Computed values

formula; symmetry; system; method; theoretical E_gap [eV]; experiment
antiperovskite Mn4N; Pm-3m; -; HSE06; 0.00; -
LaInAlGe2; P3m1; -; MS0; 0.00; -
monoclinic VP₄; #15; under biaxial strain of -2.4% in the (100) plane, other dimensions fixed; r2SCAN; 0.00; -
trigonal MgZnO₂; #164; +0.5% axial strain in the [0001] direction; LDA; 2.33; MgZnO2 (alloy, P63mc): band gap 4.5 eV (film)
β-CoGa; -; uniaxial strain ∥ [001]: +2%, transverse dimensions constant; WC; 0.00; -
tetragonal SiS₂; -; -; HSE06; 4.21; -
α-Ga2O3; R-3c; -1.2% biaxial strain in the (10-10) plane; HSE06; 4.77; unstrained Ga2O3 (α, corundum, R-3c): band gap 5.1 eV
rhombohedral CsErS₂; #166; -; r2SCAN0; 3.87; -